First-principles data

In the lab, SiO2 (P3221) shows a volume of 12.56 Å³/atom (diffraction). Calculations on fluorite-type SiO₂ with rVV10 yield a cell volume per atom of 8 Å³/atom.
With SevenNet-l3i5 (machine-learned potential), we obtain for AlFeLa₂O₆ in Fm3̄m a cell volume per atom of 12 Å³/atom.
With PBE+U, we obtain for HgGd₂Si₃ in P6/mmm a cell volume per atom of 21 Å³/atom.
Calculations on ordered Sc₀.₅In₀.₅N in P4/mmm with PET-MAD-S 1.6 (machine-learned potential) yield a cell volume per atom of 12 Å³/atom.
In the lab, unstrained Ta2O5 (Pmmm) shows a volume of 12.73 Å³/atom (diffraction). With PET-OMat-S (machine-learned potential), we obtain for Ta₂O₅ in Cmmm (+1.5% [100] uniaxial strain) a cell volume per atom of 14 Å³/atom.
Measurements on Te (P3121) find a volume of 33.99 Å³/atom (diffraction). With PBE+D3, we obtain for Te in C2/m (remark: doubtful: it relaxed to a cell whose proportions differ from the given one's by over 8%) a cell volume per atom of 33 Å³/atom.
Calculations on ordered Sn₀.₂Si₀.₈C in P3m1 (under biaxial strain of -3.6% in the (0001) plane) with PBE yield a cell volume per atom of 11 Å³/atom.
Measurements on IrAs2 (P21/c) find a volume of 17.34 Å³/atom (diffraction). With PBEsol, we obtain for iridarsenite (IrAs₂) a cell volume per atom of 17 Å³/atom.